## Li$_3$MnV(PO$_4$)$_3$ (P-1)
r2SCAN+U results
mean Bader basin volume V$_{Bader}$ of Li: 3.2 Å3
mean Bader basin volume V$_{Bader}$ of Mn: 9.9 Å3
mean Bader basin volume V$_{Bader}$ of V: 6.9 Å3
mean Bader basin volume V$_{Bader}$ of P: 2.8 Å3
mean Bader basin volume V$_{Bader}$ of O: 15.5 Å3

## NdNpO$_4$ (R-3m)
DFT (r2SCAN) results
VB effective density of states at 300 K: 3.8e+19 cm^-3
valence-band separation E$_{v1}$ − E$_{v2}$ within the VBM spin channel: 0.52 eV
absolute VBM↑–VBM↓ separation: 1.73 eV

## FeNiPtCu (I-4m2)
DFT (r2SCAN) results
Fe magnetic moment: 3.30 Bohr magnetons
Ni magnetic moment: 0.71 Bohr magnetons
Pt magnetic moment: 0.33 Bohr magnetons
Cu magnetic moment: 0.05 Bohr magnetons

## GdYAl$_6$ (P-6m2), 155Gd Mössbauer spectrum
DFT (r2SCAN) results
gadolinium isomer shift δ$_{IS}$ (rel. to source in SmPd$_3$ matrix): 0.54 mm/s
e²qQ for Gd: 1.60 mm/s
principal EFG component V$_{zz}$ at the Gd site: 3.63 ×10²¹ V/m²
asymmetry parameter η of the Gd EFG tensor: 0.03

## Y$_2$Sc$_4$Ga$_3$N$_3$ (C2/c)
DFT (r2SCAN) results
ΔH$_f$: -1.37 eV atom⁻¹

## Pd$_8$AgAs$_2$ (Cm)
DFT (r2SCAN) results
principal EFG component V$_{zz}$ at the Ag site: 4.71 ×10²¹ V/m²
asymmetry parameter η of the Ag EFG tensor: 0.15
principal EFG component V$_{zz}$ at the As site: -3.82 ×10²¹ V/m²
asymmetry parameter η of the As EFG tensor: 0.91
magnitude of e²qQ/h at the As site: 28.7 MHz
frequency of the uppermost As NQR line: 16.2 MHz

## SiP$_2$S$_6$ (R3)
hybrid DFT (HSE06) results
computed electronic band gap: 2.56 eV

## Ag$_3$Sn (I4/mmm)
DFT (r2SCAN) results
N(E$_F$): 0.30 per eV per atom

## RbVO2(HPO4) (Pbca)
DFT (r2SCAN) results
shortest H–O distance: 1.01 Å
shortest P–O distance: 1.50 Å
shortest V–O distance: 1.59 Å
shortest Rb–O distance: 2.93 Å

## CsCrW2O8 (P-3m1)
r2SCAN+U results
magnetic moment per atom: 0.00 Bohr magnetons per atom

## Mn$_3$NiN antiperovskite
DFT (r2SCAN) results
magnitude of e²qQ/h at the Ni site: 3.50 MHz
frequency of the uppermost Ni NQR line: 1.75 MHz
principal EFG component V$_{zz}$ at the N site: -0.41 ×10²¹ V/m²
asymmetry parameter η of the N EFG tensor: 0.00
magnitude of e²qQ/h at the N site: 0.203 MHz
frequency of the uppermost N NQR line: 0.152 MHz

## α-V$_2$O$_5$ (Pmmn)
r2SCAN+rVV10 results
mean atomic volume: 12.3 Å³/atom
experiment: volume = 12.91 Å³/atom (diffraction)

## Sr$_3$TiRuO$_7$ (I4mm)
DFT (r2SCAN) results
logarithmic derivative of the magnetic moment with respect to volume: 0.17
bulk modulus B: 157 GPa

## Fe2NiSi (F-43m)
DFT (r2SCAN) results
remark: metallic, and in good metals electrons carry most of the heat
electronic thermal conductivity at 300 K from the Wiedemann–Franz law (PBEsol): 67 W/(m K)
ratio of bulk modulus to shear modulus: 2.23
longitudinal sound velocity v$_L$: 6.74 km s⁻¹
shear wave velocity: 3.57 km s⁻¹
mean sound speed: 3.99 km s⁻¹
Debye characteristic temperature: 532 K
minimum lattice contribution to the thermal conductivity: 1.5 W/(m K)

## Mg$_4$IrAu$_2$ (R-3m)
DFT (r2SCAN) results
elastic stiffness C11: 145 GPa
elastic stiffness C12: 69.3 GPa
elastic stiffness C13: 54.8 GPa
elastic stiffness C33: 137 GPa
elastic stiffness C44: 37.8 GPa
elastic stiffness C14: -5.7 GPa

## TiVRhIn (F-43m)
DFT (r2SCAN) results
shortest Ti–Rh distance: 2.75 Å
shortest Ti–V distance: 2.75 Å
shortest V–In distance: 2.75 Å

## C9H14O4S (P-1)
hybrid DFT (HSE06) results
computed electronic band gap: 5.58 eV

## Nb3Ni20B6 (Fm-3m)
DFT (r2SCAN) results
Nb 4d electron count per atom (filled states): 4.3
centroid of the occupied Nb 4d PDOS (E$_F$ = 0): -3.38 eV
Ni 3d electron count per atom (filled states): 8.8
centroid of the occupied Ni 3d PDOS (E$_F$ = 0): -2.37 eV
B 2p electron count per atom (filled states): 2.8
centroid of the occupied B 2p PDOS (E$_F$ = 0): -4.81 eV

## TbOsB$_2$ (Pnma)
DFT (r2SCAN) results
Tb 5d electron count per atom (filled states): 2.2
centroid of the occupied Tb 5d PDOS (E$_F$ = 0): -3.09 eV
Os 5d electron count per atom (filled states): 6.8
centroid of the occupied Os 5d PDOS (E$_F$ = 0): -3.13 eV
B 2p electron count per atom (filled states): 2.5
centroid of the occupied B 2p PDOS (E$_F$ = 0): -4.26 eV

## NaHgReO4 (Cmcm)
r2SCAN+rVV10 results
energy above the hull (EAH): 106 meV/atom
cohesive energy of the solid: 4.64 eV atom⁻¹
mass per unit volume: 5.85 g/cc
heat of formation with spin-orbit effects included: -1.582 eV atom⁻¹

## CoNiCu (P3m1)
DFT (r2SCAN) results
reflectivity at 450 nm: 61 %
reflectivity at 550 nm: 67 %
reflectivity at 633 nm: 70 %
reflectivity at 650 nm: 70 %

## Rb$_2$LiSrBr$_5$ (Cmc2$_1$)
r2SCAN+rVV10 results
Rb 4p electron count per atom (filled states): 6.0
centre of gravity of the occupied Rb 4p states with respect to the top of the valence band: -8.82 eV
Br 4p electron count per atom (filled states): 5.8
centre of gravity of the occupied Br 4p states with respect to the top of the valence band: -0.96 eV

## Cs$_3$Sm$_3$NpS$_8$ (R-3m)
r2SCAN+rVV10 results
mean atomic volume: 31.6 Å³/atom

## Mg2Tl (P-62m)
DFT (r2SCAN) results
mean Bader basin volume V$_{Bader}$ of Mg: 8.9 Å3
mean Bader basin volume V$_{Bader}$ of Tl: 51.3 Å3